DFT results

CdSnO2 in P4/nmm was studied in rev-vdW-DF2, where its volume equals 16.4 Å³/atom.
Within PET-MAD-S 1.6 (machine-learned potential), Zr3C2 in P6_3/mmc is found to have a volume of 16.0 Å³/atom.
Li2SrSnS4 in I-42m (at p = 1 GPa) was studied in optB88-vdW, where its calculated band gap equals 2.37 eV. Experimentally, Li2SrSnS4 (I-42m) at ambient pressure has a band gap of 3.1 eV (powder, optical absorption edge).
Within DFT-HSE06, SrMn2As2 in P-3m1 (nonmagnetic calculation) is found to have a calculated band gap of 0.00 eV.
CaZn2P2 in P-3m1 (under biaxial strain of +2% in the (0001) plane) was studied in SCAN, where its volume equals 19.4 Å³/atom. As measured, unstrained CaZn2P2 (P-3m1) has a volume of 19.31 Å³/atom (diffraction).
Within DFT-HSE06, Zn4S3Te in P3m1 is found to have a calculated band gap of 0.99 eV.
Na2CdPbO4 in I-4m2 (at p = 3 GPa) was studied in HSE06@PBE, where its calculated band gap equals 1.55 eV.
Within SCAN, Sr3ZrSn2O9 in Cmmm is found to have a hole mass (harmonic mean over directions) of 1.160 m_e.
Zr3Ge3N8 in C2 (under biaxial strain of +1% in the (100) plane) was studied in DFT (LDA), where its mean electron effective mass equals 0.63 m_e.
Within DFT-PBE, gallium nitride (uniaxial [11-20] strain of +1%) is found to have a mean transverse strain of -0.232 %.
Within DFT-PBEsol, Fe2PtNi5 in Pmmm (under biaxial strain of -2.4% in the (100) plane) is found to have a net magnetic moment of 1.16 μB/atom.
SbNi2AlO6 in R3 (under biaxial strain of -1% in the (0001) plane) was studied in DFT-PBE, where its mean electron effective mass equals 0.36 m_e.
Pb3S2Se in P-3m1 was studied in DFT-PBE (remark: without LO-TO splitting), where its highest zone-center phonon frequency equals 220 cm-1.
ZrVN2 in R-3m (at p = 2 GPa) was studied in PET-OMat-S (machine-learned potential), where its volume equals 10.4 Å³/atom.
Within DFT-PBEsol, TaNbC2 in Cm (-1% uniaxial strain along [001]) is found to have a volume of 10.9 Å³/atom.
Within DFT-PBE, Au2P3 in C2/m (at p = 6 GPa) is found to have a calculated band gap of 0.00 eV.
Within DFT-PBE, LiFePO4 in R-3 (+1.5% biaxial strain in the (0001) plane) (remark: not the ground state) is found to have a volume of 12.0 Å³/atom. In experiments on unstrained LiFePO4 (Pnma), the volume is 10.39 Å³/atom (293 K, diffraction).
Within PBE+D3(BJ), KNbCl6 in F-43m is found to have a lowest optical phonon at the zone centre (negative if imaginary) of -27.13 cm⁻¹.
copper(I) oxide in Pn-3m was studied in DFT-PBEsol, where its volume equals 12.6 Å³/atom. In experiments on it, the volume is 12.97 Å³/atom (diffraction).
Ti3WCo8 in R3m was studied in EAM (force field), where its volume equals 13.0 Å³/atom.
Within DFT-PBEsol, W8SiCN6 in Fmm2 is found to have a density of states within about 0.4 eV of the Fermi level of 0.424 states/eV per atom.
Ga4SbP3 in P-43m was studied in HSE06@PBE, where its calculated smallest direct gap equals 1.038 eV.
Within RPBE, SiGe in I-4m2 is found to have a hole mass (harmonic mean over directions) of 0.126 m_e.
Co2RuSi in Fm-3m was studied in MACE-MPA-0 (machine-learned potential) (remark: doubtful: the cell is unstable against strain in DFT), where its elastic constant C11 equals 160.6 GPa, its elastic constant C12 equals 280.3 GPa and its elastic constant C44 equals -60.61 GPa.
WMoSeTe3 in P3m1 (at p = 2 GPa) was studied in HSE06@PBE, where its calculated smallest direct gap equals 1.351 eV.
Within DFT-PBEsol, rutile VO2 in P42/mnm is found to have a density of states within about 0.2 eV of the Fermi level of 0.506 states/eV per atom and a spin polarisation near the Fermi level of 82.17 %.
SnWO5 in I4mm was studied in PET-MAD-S 1.6 (machine-learned potential) (remark: without LO-TO splitting), where its highest zone-center phonon frequency equals 1033 cm-1.
Within SevenNet-0 (machine-learned potential), TiSiC2 in R3m (remark: without LO-TO splitting) is found to have a highest zone-center phonon frequency of 701 cm-1.
Within DFT-PBEsol, Co3NiSiPb in P3m1 (uniaxial [0001] strain of -1.5%) is found to have a volume of 12.7 Å³/atom.
h-ScN in P63/mmc (-3% uniaxial strain along [0001]) was studied in DFT-PBEsol (remark: without LO-TO splitting), where its highest zone-center phonon frequency equals 544 cm-1. In experiments on ScN (Fm-3m), the highest zone-centre phonon is 340.7 cm⁻¹ (film, spectroscopic ellipsometry).
Within DFT-PBE, rutile iron(II) fluoride in P4_2/mnm (applied [110]–[001] shear of +3.38%) is found to have a largest spin moment on one atom of 3.313 μB, an energy relative to the unstrained cell of 1.439 meV/atom and a shear stress of 1.090 GPa. In experiments on unstrained FeF2 (rutile, P42/mnm), the ordered moment is 4.05 μB (powder, for Fe, neutron diffraction).
TiSn3S5Se3 in Pm was studied in MACE-MPA-0+D3(BJ) (machine-learned potential) (remark: without LO-TO splitting), where its highest zone-center phonon frequency equals 312 cm-1.